Simulation summary

Experiment gives unstrained CdTe (F-43m) a band gap of 1.44 eV. According to LDA, sphalerite-type CdTe (sheared by +3.38% between the [001] and [110] axes) has a theoretical band gap Eg of 0.37 eV.
At the sX-LDA level, AgCN (#183) shows a theoretical band gap Eg of 3.13 eV.
According to SCAN, Sr4SSe3 (Cmmm) (on the lattice of Ba4SSe3) has a theoretical band gap Eg of 2.91 eV.
Measurements on Se (R-3) find a band gap of 1.9 eV (rhombohedral (Se6 rings)). According to vdW-DF3-opt2, cyclohexaselenium (Se) has a theoretical band gap Eg of 0.94 eV.
According to r2SCAN, Cu3NbS2Te2 (#35) has a theoretical band gap Eg of 1.19 eV.
According to WC, KNaHgF6 (#149) has a theoretical band gap Eg of 0.00 eV.
According to HSE06, HfAuIn (F-43m) has a theoretical band gap Eg of 0.61 eV.
At the DD-RSH-CAM level, InGaCdO4 (#160) shows a theoretical band gap Eg of 3.05 eV.
At the RS-DDH level, Ag3Sc2InSe6 (C2/m) shows a theoretical band gap Eg of 1.93 eV.
At the M06-2X level, TlOCl (#59) shows a theoretical band gap Eg of 4.79 eV.
As measured, InSe (R3m) has a band gap of 1.25 eV (γ, single crystal, 298 K, PL peak energy, exfoliated multilayer flake about 20 nm thick, photoluminescence). At the HSE06+D3(BJ) level, γ-InSe (#160) shows a theoretical band gap Eg of 1.15 eV.
At the HSE06 level, NbPd2 (#71) (-1% isotropic strain within the (100) plane) shows a theoretical band gap Eg of 0.00 eV.
According to r2SCAN, AgBF4 (#63) (using the NaBF4 cell parameters) has a theoretical band gap Eg of 3.71 eV.
According to PBEsol+SOC, CoPt8 (#139) (external pressure of 15 GPa) has a theoretical band gap Eg of 0.00 eV.
At the PBEsol level, wolframite-type ScTaO4 (P2/c) shows a theoretical band gap Eg of 4.14 eV.
According to HSE06, TiNb2B6 (#166) has a theoretical band gap Eg of 0.00 eV.